Formula & Space group & Case & Method & Result & experiment \\
\hline
Os & P63/mmc & - & r2SCANh & mean atomic volume 13.9 A^3/atom & volume = 13.98 Å³/atom (diffraction) \\
cadmoindite (CdIn₂S₄) & - & using the r²SCAN-relaxed structure & G0W0 from r2SCAN & theoretical band gap Eg 2.34 eV & band gap = 2.35 eV (single crystal, room-temperature optical absorption) \\
Li2O & Fm-3m & on the r2SCAN structure & r2SCANh & theoretical band gap Eg 6.59 eV & band gap = 8.0 eV \\
NaVSi₂O₆ & C2/c, #15 & - & RPBE & elastic tensor component C33 243 GPa; elastic tensor component C44 59.9 GPa; elastic tensor component C66 81.7 GPa & - \\